Simulation summary

rev-vdW-DF2 predicts that AcSbTe in I4/mmm has a ΔH<sub>f</sub> of -1.27 eV/atom.
HSE06+D3 predicts that Hf<sub>5</sub>Se<sub>2</sub>S<sub>13</sub> in P2<sub>1</sub>/m, #11 has a ΔH<sub>f</sub> of -1.38 eV/atom.
r²SCAN predicts that InCu<sub>3</sub>Pd<sub>4</sub> in P4/nmm, #129 has a computed VBM–CBM gap of 0.00 eV.
r²SCAN gives Tl<sub>3</sub>Ca<sub>4</sub>Ge<sub>4</sub> in C2/m, #12 a magnetization M of 0.00 μ_B/atom.
r²SCAN+D4 gives Bi<sub>2</sub>LaO<sub>4</sub>I in P4/mmm, #123 a ΔH<sub>f</sub> of -2.10 eV/atom.
r²SCAN with independent particles and HSE06's gap, at 1550 nm gives InGa3Se6 in P1 (gap: HSE06, wavelength: 1550, thickness: 500) a refractive index n at 1550 nm (below the direct band gap) of 2.64 and a Δn at 1550 nm (for hν < direct E<sub>g</sub>) of 0.027.
r²SCAN predicts that WNbNaB<sub>6</sub> in R3m, #160 has a density ρ of 7.46 g/cm³, a cohesive energy E<sub>c</sub> of 6.23 eV/atom and a DOS at the Fermi level of 0.08 per eV per atom.
HSE06+D3, of the electrons alone, at long wavelengths gives wurtzite GeSi in P63mc an optical birefringence of 0.129 and a refr. index of 3.442.
r²SCAN predicts that In<sub>4</sub>Ti<sub>3</sub> in P4/mbm, #127 has a density ρ of 6.73 g/cm³, an energy relative to competing phases of 125 meV/atom, a cohesive energy E<sub>c</sub> of 3.51 eV/atom and a DOS at the Fermi level of 0.45 per eV per atom.
r²SCAN predicts that AuRbBr<sub>4</sub> in P2<sub>1</sub>/c, #14 has a density ρ of 4.80 g/cm³, an energy relative to competing phases of -30 meV/atom and a cohesive energy E<sub>c</sub> of 2.47 eV/atom. Experiment gives AuRbBr4 (phase not stated) a density of 4.92 g/cm³ (pycnometry).
r²SCAN+rVV10 predicts that KRbTe<sub>2</sub> in P6<sub>3</sub>/mmc, #194 has a density ρ of 3.60 g/cm³, an energy relative to competing phases of 26 meV/atom and a cohesive energy E<sub>c</sub> of 2.69 eV/atom.
r²SCAN predicts that HfPtSi in Pnma has a mean atomic volume of 16.0 Å3/atom. Experimentally, it has a volume of 15.91 Å³/atom (diffraction).
r²SCAN predicts that chalcopyrite GaCuS<sub>2</sub> in I-42d, #122 (temperature: 300) has a LTC in the direction of easiest heat flow at 300 K from the phonon Boltzmann equation at the r2SCAN level of 12.01 W m⁻¹ K⁻¹, a mean κ<sub>lat</sub> at 300 K with no phonon–isotope scattering (r2SCAN phonon BTE) of 11.10 W m⁻¹ K⁻¹, a proportion of heat-carrying phonon scattering due to four-phonon interactions in an r2SCAN BTE calculation at 300 K of 13 % and a phonon mean free path at 50% cumulative lattice thermal conductivity at 300 K (BTE, r2SCAN) of 215.7 nm.
r²SCAN gives Sn<sub>4</sub>Rh in P3<sub>1</sub>21, #152 an α<sub>sol</sub> (flat surface) of 37 %, a localised surface plasmon Q factor (−ε<sub>1</sub>/ε<sub>2</sub>) for 532 nm light of 0.16, a reflectance at 532 nm of 63 %, a visible light transmission (VLT) at 10 nm film thickness of 12 %, a ΔR between polarizations at 532 nm of 1 points and a plasma frequency anisotropy ω<sub>p</sub>,mid/ω<sub>p</sub>,max along the principal axes of 0.67.
r²SCAN+rVV10 gives BiRhSc in F-43m, #216 a ΔH<sub>f</sub> of -0.79 eV/atom.
HSE06 predicts that ScSbO4 in Cmmm has a computed E<sub>g</sub> (direct) of 3.54 eV and a density ρ of 5.41 g/cm³.